First-principles data

Within MVS, Ag1 Cs3 K2 Sb2 [#166] (biaxial ε_∥ = -1.2%, (10-10) plane) is found to have a computed lowest direct bandgap of 2.102 eV. Ba3Y4O9 [R3] (-1.2% biaxial strain in the (0001) plane) was studied in hybrid DFT (HSE06), where its computed lowest direct bandgap equals 4.997 eV. Measurements on unstrained Ba3Y4O9 (R3) find a band gap of 5.59 eV (powder, diffuse reflectance). As3 F3 Ga4 [#8] was studied in DFT (LDA), where its computed lowest direct bandgap equals 0.649 eV. Within hybrid DFT (HSE06), CsRbLi2Br4 [Imm2] (+1.2% shear strain between [100] and [010]) is found to have a computed lowest direct bandgap of 5.317 eV. Mg2CdZnO4 [P3m1] (+2.4% biaxial strain in the (0001) plane) was studied in evGW@r²SCAN, where its computed lowest direct bandgap equals 2.949 eV. Within Hartree-Fock, Ge1 Se1 Sn1 Te1 [#160] is found to have a computed lowest direct bandgap of 4.731 eV. Al7 As6 Ga1 P2 [#6] (+2% biaxial (100) strain at constant perpendicular cell length) was studied in GLLB-SC, where its computed lowest direct bandgap equals 2.190 eV. Within CAM-B3LYP, K3SeO4F [I4/mcm] is found to have a computed lowest direct bandgap of 9.382 eV.